## α-LiAlO2
PET-MAD-S 1.6 (machine-learned potential) results
average κ_L at 300 K: 24.82 W/mK
phonon thermal conductivity κ_ph in the plane normal to c at 300 K: 31.63 W/mK
κ_ph ∥ c at 300 K: 11.21 W/mK
average lattice thermal conductivity of the isotopically pure crystal at 300 K: 25.96 W/mK
lab value: LiAlO2 (P41212): thermal conductivity 13.5 W/(m K) (300 K, experimental value quoted from Ortiz et al.)

## sphalerite ZnSe
PET-OMat-S (machine-learned potential) results
average κ_L at 300 K: 15.96 W/mK
average lattice thermal conductivity of the isotopically pure crystal at 300 K: 16.80 W/mK
lab value: thermal conductivity 18 W/(m K) (polycrystal, CVD)

## antifluorite Li2Se (space group #225), under 8 GPa
PET-OMat-S+D3(BJ) (machine-learned potential) results
average κ_L at 300 K: 32.79 W/mK
average lattice thermal conductivity of the isotopically pure crystal at 300 K: 40.90 W/mK

## BaMg2Sb2 (space group P-3m1)
PET-MAD-S 1.6+D3(BJ) (machine-learned potential) results
average κ_L at 300 K: 6.593 W/mK
phonon thermal conductivity κ_ph in the plane normal to c at 300 K: 6.588 W/mK
κ_ph ∥ c at 300 K: 6.603 W/mK
average lattice thermal conductivity of the isotopically pure crystal at 300 K: 6.705 W/mK

## c-Si
PET-OMat-S (machine-learned potential) results
average κ_L at 300 K: 150.8 W/mK
average lattice thermal conductivity of the isotopically pure crystal at 300 K: 160.0 W/mK
lab value: thermal conductivity 1.45 W/(cm K) (diamond, 300 K)

## BaHgO2 (space group #166)
DFT-PBEsol results
remark: doubtful
average κ_L at 300 K: 6.730 W/mK
κ_ph ∥ c at 300 K: 8.651 W/mK
average lattice thermal conductivity of the isotopically pure crystal at 300 K: 6.761 W/mK

## zinc-blende BP (space group F-43m)
DFT-PBEsol results
average κ_L at 300 K: 504.2 W/mK
average lattice thermal conductivity of the isotopically pure crystal at 300 K: 565.7 W/mK
lab value: thermal conductivity 490 W/(m K) (295 K, time-domain thermoreflectance)

## w-BN (space group P63mc)
DFT-PBEsol results
average κ_L at 300 K: 716.6 W/mK
phonon thermal conductivity κ_ph in the plane normal to c at 300 K: 733.9 W/mK
κ_ph ∥ c at 300 K: 682.0 W/mK
average lattice thermal conductivity of the isotopically pure crystal at 300 K: 1330 W/mK
lab value: BN (cubic, F-43m): thermal conductivity 6 W/(cm K) (300 K); BN (h-BN, P63/mmc): thermal conductivity 602 W/(m K) (in the basal plane, 298 K, trilayer, uncertainty 247); BN (hexagonal, P63/mmc): thermal conductivity 1.7 W/(m K) (polycrystal, along c, 298 K, pyrolytic BN, textured)

## GeSiC2 (space group #160), (0001) in-plane biaxial strain of +1%
PET-OMAD-S+D3(BJ) (machine-learned potential) results
average κ_L at 300 K: 172.2 W/mK
phonon thermal conductivity κ_ph in the plane normal to c at 300 K: 197.4 W/mK
κ_ph ∥ c at 300 K: 121.9 W/mK
average lattice thermal conductivity of the isotopically pure crystal at 300 K: 230.1 W/mK

## InAl3P2As2 (space group #115)
PET-OMAD-S (machine-learned potential) results
average κ_L at 300 K: 14.88 W/mK
phonon thermal conductivity κ_ph in the plane normal to c at 300 K: 17.92 W/mK
κ_ph ∥ c at 300 K: 8.822 W/mK
average lattice thermal conductivity of the isotopically pure crystal at 300 K: 14.90 W/mK

## B4Sb3P (space group #215)
DFT-PBEsol results
average κ_L at 300 K: 175.4 W/mK
average lattice thermal conductivity of the isotopically pure crystal at 300 K: 226.7 W/mK

## ZnTe (space group F-43m)
PET-OMat-S (machine-learned potential) results
average κ_L at 300 K: 14.30 W/mK
average lattice thermal conductivity of the isotopically pure crystal at 300 K: 14.74 W/mK
lab value: thermal conductivity 0.18 W/(cm K), or 18 W/(m K) (cubic, 300 K)

## rock-salt CaTe, under 6 GPa
DFT-PBEsol results
average κ_L at 300 K: 32.52 W/mK
average lattice thermal conductivity of the isotopically pure crystal at 300 K: 36.27 W/mK

## Al2BP3 (space group #119)
PET-OMat-S (machine-learned potential) results
average κ_L at 300 K: 44.46 W/mK
phonon thermal conductivity κ_ph in the plane normal to c at 300 K: 48.12 W/mK
κ_ph ∥ c at 300 K: 37.14 W/mK
average lattice thermal conductivity of the isotopically pure crystal at 300 K: 44.81 W/mK

## GaBPSb (space group #156)
PET-OMAD-S (machine-learned potential) results
remark: doubtful
average κ_L at 300 K: 54.51 W/mK
phonon thermal conductivity κ_ph in the plane normal to c at 300 K: 61.19 W/mK
κ_ph ∥ c at 300 K: 41.13 W/mK
average lattice thermal conductivity of the isotopically pure crystal at 300 K: 56.92 W/mK

## rhombohedral LaAlO3, (0001) in-plane biaxial strain of +1%
PET-OMat-S (machine-learned potential) results
average κ_L at 300 K: 6.576 W/mK
phonon thermal conductivity κ_ph in the plane normal to c at 300 K: 5.975 W/mK
κ_ph ∥ c at 300 K: 7.779 W/mK
average lattice thermal conductivity of the isotopically pure crystal at 300 K: 6.581 W/mK
lab value: unstrained LaAlO3 (R-3c): thermal conductivity 0.32 W/(cm K) (single crystal, substrate at superconducting YBCO bolometer operating temperature)

## AlBNP (space group #156), (0001) in-plane biaxial strain of +1.6%
PET-MAD-S 1.6 (machine-learned potential) results
average κ_L at 300 K: 157.4 W/mK
phonon thermal conductivity κ_ph in the plane normal to c at 300 K: 179.5 W/mK
κ_ph ∥ c at 300 K: 113.2 W/mK
average lattice thermal conductivity of the isotopically pure crystal at 300 K: 161.0 W/mK

## K2PdC2 (space group #164), uniaxial [0001] strain of +1.5%
PET-OMAD-S (machine-learned potential) results
average κ_L at 300 K: 5.795 W/mK
phonon thermal conductivity κ_ph in the plane normal to c at 300 K: 1.860 W/mK
κ_ph ∥ c at 300 K: 13.67 W/mK
average lattice thermal conductivity of the isotopically pure crystal at 300 K: 5.968 W/mK

## AlB3N4 (space group #215)
PET-MAD-S 1.6 (machine-learned potential) results
average κ_L at 300 K: 150.1 W/mK
average lattice thermal conductivity of the isotopically pure crystal at 300 K: 158.5 W/mK

## c-BAs, under 5 GPa
PET-OMat-S (machine-learned potential) results
average κ_L at 300 K: 1098 W/mK
average lattice thermal conductivity of the isotopically pure crystal at 300 K: 1239 W/mK
lab value: BAs (zincblende, F-43m) at ambient pressure: thermal conductivity 1260 W/(m K) (single crystal, 298 K, isotopically pure 10B, highest of many spots, time-domain thermoreflectance)

## wurtzite AlN
PET-MAD-S 1.6 (machine-learned potential) results
average κ_L at 300 K: 279.3 W/mK
phonon thermal conductivity κ_ph in the plane normal to c at 300 K: 284.5 W/mK
κ_ph ∥ c at 300 K: 268.9 W/mK
average lattice thermal conductivity of the isotopically pure crystal at 300 K: 279.6 W/mK
lab value: thermal conductivity 260 W/(m K) (wurtzite), thermal conductivity 180 W/(m K) (substrate ceramic), thermal conductivity 285 W/(m K) (295 K)

## MgCdS2 (space group P3m1), -1.5% uniaxial strain along [0001]
PET-OMAD-S+D3(BJ) (machine-learned potential) results
average κ_L at 300 K: 8.623 W/mK
phonon thermal conductivity κ_ph in the plane normal to c at 300 K: 9.540 W/mK
κ_ph ∥ c at 300 K: 6.789 W/mK
average lattice thermal conductivity of the isotopically pure crystal at 300 K: 8.873 W/mK

## half-Heusler LiZnP, uniaxial [001] strain of -1.5%
PET-MAD-S 1.6 (machine-learned potential) results
average κ_L at 300 K: 10.27 W/mK
phonon thermal conductivity κ_ph in the plane normal to c at 300 K: 10.44 W/mK
κ_ph ∥ c at 300 K: 9.922 W/mK
average lattice thermal conductivity of the isotopically pure crystal at 300 K: 10.55 W/mK

## Al2BAs3 (space group #156), +3.6% [1-100]/[0001] shear strain
PET-MAD-S 1.6 (machine-learned potential) results
average κ_L at 300 K: 44.47 W/mK
phonon thermal conductivity κ_ph in the plane normal to c at 300 K: 45.76 W/mK
κ_ph ∥ c at 300 K: 41.88 W/mK
average lattice thermal conductivity of the isotopically pure crystal at 300 K: 44.70 W/mK

## CaMg2SbAs (space group P3m1), 3 + 3 superlattice
DFT-PBEsol results
average κ_L at 300 K: 3.120 W/mK
phonon thermal conductivity κ_ph in the plane normal to c at 300 K: 3.404 W/mK
κ_ph ∥ c at 300 K: 2.554 W/mK
average lattice thermal conductivity of the isotopically pure crystal at 300 K: 3.146 W/mK

## CaBe2P2 (space group #164)
PET-MAD-S 1.6 (machine-learned potential) results
average κ_L at 300 K: 22.61 W/mK
phonon thermal conductivity κ_ph in the plane normal to c at 300 K: 25.06 W/mK
κ_ph ∥ c at 300 K: 17.71 W/mK
average lattice thermal conductivity of the isotopically pure crystal at 300 K: 23.34 W/mK

## zincite (ZnO)
PET-OMAD-S+D3(BJ) (machine-learned potential) results
average κ_L at 300 K: 42.46 W/mK
phonon thermal conductivity κ_ph in the plane normal to c at 300 K: 39.42 W/mK
κ_ph ∥ c at 300 K: 48.54 W/mK
average lattice thermal conductivity of the isotopically pure crystal at 300 K: 47.16 W/mK
lab value: thermal conductivity 54 W/(m K) (hexagonal, 300 K, mean over crystal axes), thermal conductivity 60 W/(m K) (wurtzite, in the basal plane), thermal conductivity 54 W/(m K) (single crystal, along c, 300 K)

## zinc-blende AlSb
DFT-PBEsol results
average κ_L at 300 K: 40.90 W/mK
average lattice thermal conductivity of the isotopically pure crystal at 300 K: 41.81 W/mK
lab value: thermal conductivity 0.57 W/(cm K) (cubic, 300 K)

## Sc2InN3 (space group #71)
PET-MAD-S 1.6 (machine-learned potential) results
average κ_L at 300 K: 14.70 W/mK
average lattice thermal conductivity of the isotopically pure crystal at 300 K: 14.72 W/mK

## zinc-blende CdTe (space group F-43m)
PET-OMAD-S (machine-learned potential) results
average κ_L at 300 K: 6.907 W/mK
average lattice thermal conductivity of the isotopically pure crystal at 300 K: 7.076 W/mK
lab value: thermal conductivity 0.06 W/(cm K), or 6 W/(m K) (zincblende)

## β-Si3N4, P63 starting geometry
PET-OMat-S (machine-learned potential) results
average κ_L at 300 K: 151.5 W/mK
phonon thermal conductivity κ_ph in the plane normal to c at 300 K: 103.2 W/mK
κ_ph ∥ c at 300 K: 248.2 W/mK
average lattice thermal conductivity of the isotopically pure crystal at 300 K: 158.3 W/mK
lab value: thermal conductivity 20 W/(m K) (ceramic, 300 to 1260 K, hot-pressed, mean over range), thermal conductivity 69 W/(m K) (in the basal plane, 300 K), thermal conductivity 180 W/(m K) (along c, 300 K)

## GaBP2 (space group P3m1), +1.2% biaxial strain in the (0001) plane
PET-OMat-S (machine-learned potential) results
average κ_L at 300 K: 36.72 W/mK
phonon thermal conductivity κ_ph in the plane normal to c at 300 K: 37.26 W/mK
κ_ph ∥ c at 300 K: 35.63 W/mK
average lattice thermal conductivity of the isotopically pure crystal at 300 K: 38.67 W/mK